Computed values

B2 LuIr (Pm-3m) | DFT (r2SCAN) | volume: 18.6 Å3/atom; vs experiment: volume = 18.50 Å³/atom (diffraction)